AuSbO2 (R-3m)
functional: DFT (r2SCAN)
remark: doubtful: it includes the strain energy of another functional's geometry
formation energy: -0.56 eV atom⁻¹

Ni3Cu3Si2 (R-3m)
functional: DFT (PBE)
formation energy: -0.22 eV atom⁻¹

TaVRh2 (P4/mmm)
functional: PET-OMat-S (machine-learned potential)
formation energy: -0.41 eV atom⁻¹

Sn2ZnS3 (P3m1)
functional: MACE-MPA-0 (machine-learned potential)
formation energy: -0.43 eV atom⁻¹

HgZnSTe (P-4m2)
functional: DFT (r2SCAN)
formation energy: -0.43 eV atom⁻¹

CuPt-ordered In0.5Ga0.5Sb
functional: DFT (PBEsol)
formation energy: -0.08 eV atom⁻¹

HfZr2TiO8 (I-42m)
functional: DFT (PBE)
formation energy: -3.32 eV atom⁻¹

LiSc (P4mm)
functional: DFT (LDA)
remark: doubtful: it includes the strain energy of another functional's geometry
formation energy: 0.13 eV atom⁻¹

ordered Ta0.5Nb0.5N (P-6)
functional: LAK
remark: doubtful: it includes the strain energy of another functional's geometry
formation energy: -1.18 eV atom⁻¹

Hf3Si3N8 (R-3m)
functional: DFT (PBEsol)
formation energy: -1.20 eV atom⁻¹

HfNbTi2O8 (Cmm2)
functional: SCAN
remark: doubtful: it includes the strain energy of another functional's geometry
formation energy: -3.38 eV atom⁻¹

MnCoV2O6 (R3)
functional: PBE+U
formation energy: -2.12 eV atom⁻¹

Pd4GeGa (P-6m2)
functional: DFT (PBEsol)
formation energy: -0.53 eV atom⁻¹

TiSnS4 (P-3m1)
functional: r²SCAN+rVV10
formation energy: -1.07 eV atom⁻¹

ferroelectric LiTaO3 (R3c)
functional: LAK
formation energy: -3.06 eV atom⁻¹
lab value: formation enthalpy -1416 kJ/mol, or -2.935 eV/atom (rhombohedral, powder, 298 K, oxide melt solution calorimetry with thermochemical cycle)

NbZrGe2O8 (I-4m2)
functional: MACE-MPA-0 (machine-learned potential)
formation energy: -2.42 eV atom⁻¹